DFT results

## In [I4/mmm, no. 139], uniaxially strained by +1.6% along [110], zero transverse strain
HISS results
theoretical band gap: 0.00 eV
expt.: unstrained In (I4/mmm): band gap 0 eV (a metal, no gap)

## Cs2 O4 Te1 [I4/mmm, no. 139]
DFT-LDA results
theoretical band gap: 1.00 eV